First-principles data

[HSE06] NiS6F2 [C2/m], Cl substituting for F, 1 in 8: calculated maximum gap around the Fermi energy = 2.612 eV, calculated E_gap (HOMO-LUMO) = 2.612 eV
[HSE06] double perovskite LiLa2ReO6, neutral missing O atom (site 2 of 3), 40-atom cell: calculated maximum gap around the Fermi energy = 1.146 eV, calculated E_gap (HOMO-LUMO) = 1.146 eV, total spin moment per cell = 10 μ_B, maximum atom-resolved spin moment = 1.643 μ_B
[HSE06+D3(BJ)] YClBr2 [C2/m], nanosheet, 5 layers: calculated minimum vertical band gap = 5.113 eV
[GGA-PBEsol] InBP2(11-20) [R3m], 5.4 Å film: surface energy = 0.33 J/m2
[r²SCAN] NaLiBe2P2 [P-3m1]: cell parameter a = 3.650 Å, c = 8.070 Å
[rev-vdW-DF2] GeBiTe3 [P-31m]: atomic volume = 34.0 A^3/atom
[GGA-PBEsol] strontium nitride (SrN) [C2/m], (001) facet, 6.6 Å film: surface energy = 0.55 J/m2
[LDA] titanium cobalt nickel silicide (Ti2Co2NiSi4) [P-3m1], (11-20) facet, 5.7 Å film: near-Fermi-level density of states (DOS, window half-width ≈ 0.2 eV) = 0.619 states/eV per atom
[GGA-PBEsol] intermetallic HfAl3 [Fmmm]: near-Fermi-level density of states (DOS, window half-width ≈ 0.4 eV) = 0.349 states/eV per atom
[HSE06] intermetallic EuGa4 [I4/mmm], neutral Ga interstitial, 25-atom cell: spin polarisation near the Fermi level = 11.61 %, total spin moment per cell = 35.23 μ_B, maximum atom-resolved spin moment = 6.965 μ_B
[HSE06] PbCd3Se2Te2 [Cm], As substitutional on Te (next to 4 Cd), 1 in 8 (remark: doubtful: it includes the strain energy of another functional's geometry): ΔE_sub = 1.82 eV
[r2SCAN+SOC] Zr6RuBi2 [P31m], Sc substituting for Zr (13-fold site), 1 in 18: near-Fermi-level density of states (DOS, window half-width ≈ 0.4 eV) = 0.835 states/eV per atom
[MACE-MPA-0 (machine-learned potential)] intermetallic Sc4AgAl3 [Pmmm], neutral Ag-on-Al antisite (site 1 of 2), 32-atom cell, from the pure elements: energy of formation = 0.34 eV
[WC] yttrium scandium indium nitride (YScIn2N4) [I-4m2] (remark: doubtful: it includes the strain energy of another functional's geometry): formation enthalpy = -1.06 eV/atom
[HSE06] strontium platinum nickel oxide (Sr2PtNiO6) [R-3], (11-20) facet, 11.1 Å film: calculated E_gap = 0.79 eV
[rev-vdW-DF2] intermetallic La4PtZn3 [P4/mmm], neutral La-on-Zn antisite (14-fold site), 32-atom cell, from the pure elements (remark: doubtful: it includes the strain energy of another functional's geometry): energy of formation = 1.56 eV
[GAM] scandium copper boride (ScCuB) [Cmcm] (remark: doubtful: it includes the strain energy of another functional's geometry): formation enthalpy = -0.23 eV/atom
[HSE06] intermetallic Mg2ScSn3(100) [Cmmm], 6.7 Å film: calculated E_gap = 0.00 eV
[GGA-PBEsol] intermetallic SrGaBi [Pnma]: formation enthalpy = -0.56 eV/atom
[r²SCAN] ordered Cs1.75K0.25CdPb [Cm], close pair: pair interaction energy E_int (negative values indicate attraction) = 0.051 eV
[MS1] sodium tantalum sulfide (Na3TaS4) [I-42m]: calculated maximum gap around the Fermi energy = 3.132 eV, calculated E_gap (HOMO-LUMO) = 3.132 eV
[r²SCAN] HfTiBi [Pnma], neutral Bi-on-Hf antisite, 24-atom cell: mean radial shift ⟨Δr⟩ of the defect's first neighbours (negative if inward) = 0.066 Å, largest host-atom relaxation distance = 0.227 Å
[r²SCAN] intermetallic CaMg3(10-11) [P6_3/mmc], 11.8 Å film: vacuum work function = 3.52 eV
[r2SCAN+rVV10] Nb2CSe2 [R-3m], nanosheet, 2 layers: near-Fermi-level density of states (DOS, window half-width ≈ 0.2 eV) = 0.230 states/eV per atom
[vdW-DF-cx] La5Si3O [P6_3/mcm], S substitutional on O, 1 in 4: near-Fermi-level density of states (DOS, window half-width ≈ 0.4 eV) = 0.688 states/eV per atom
[LDA] intermetallic Ta2Nb2Ru(001) [I4/mmm], 16.3 Å film (remark: doubtful: it includes the strain energy of another functional's geometry): surface energy = 3.53 J/m2
[GGA-PBEsol] scandium molybdenum carbide (Sc2Mo2C3) [C2/m], (001) facet, 10.3 Å film: surface energy = 2.20 J/m2
[r2SCAN+SOC] anti-ThCr2Si2-type La2BiO2, Na substitutional on La, 1 in 10 (remark: doubtful: it includes the strain energy of another functional's geometry): ΔE_sub = 4.10 eV
[GFN1-xTB (tight binding)] TaW3SSe7 [Cm]: near-Fermi-level density of states (DOS, window half-width ≈ 0.4 eV) = 0.350 states/eV per atom
[GGA-PBEsol] manganese tungsten oxide (MnWO4) [P-1]: near-Fermi-level density of states (DOS, window half-width ≈ 0.4 eV) = 0.302 states/eV per atom, spin polarisation near the Fermi level = 0.03 %, maximum atom-resolved spin moment = 3.804 μ_B [experiment: MnWO4 (wolframite, monoclinic P2/c): ordered moment = 4.5 μB (for Mn, 9 K, neutron diffraction)]
[r2SCAN-L] intermetallic SrMg5Pd2 [Immm]: near-Fermi-level density of states (DOS, window half-width ≈ 0.2 eV) = 0.516 states/eV per atom
[HSEsol] MgAg2SiS4(100) [I-42m], 5.5 Å film: calculated E_gap = 3.41 eV